According to LDA, L12 Fe3Ga in Pm-3m (-1.5% uniaxial deformation along [001]) has a DOS within ~0.2 eV of E_F of 0.652 states/eV per atom, a ⟨v_F⟩ of 2.569 10⁵ m/s, a spin polarization near the Fermi level of 1.99 % and a highest spin moment of any atom of 2.212 μ_B. Experiment gives unstrained Fe3Ga (Fm-3m) an ordered moment of 1.7 μB (for Fe).
According to PBE, ordered In0.5Ga0.25Al0.25N in I-42m has a harmonic mean of the directional hole effective masses of 0.226 mₑ.